Simulation summary

| crystal | space group | case | measured | method | cell volume per atom [Å3/atom] |
|---|---|---|---|---|---|
| trigonal Mo1 S2 Se2 Ta1 | P3m1 | under biaxial strain of -1.5% in the (0001) plane | - | PBE+D3(BJ) | 18.8 |
| trigonal Ga1 In1 S1 Se1 | P-3m1 | under biaxial strain of +3.6% in the (0001) plane | - | PBE+D3(BJ) | 26.4 |
| C16 Zr2Ni | - | under biaxial strain of +0.8% in the (001) plane | unstrained Zr2Ni (I4/mcm): volume 18.32 Å³/atom (diffraction) | EAM (force field) | 17.9 |
| monoclinic Al2 Ga2 Ge1 O8 | Cm | under biaxial strain of +0.8% in the (001) plane | - | SevenNet-l3i5 (machine-learned potential) | 10.9 |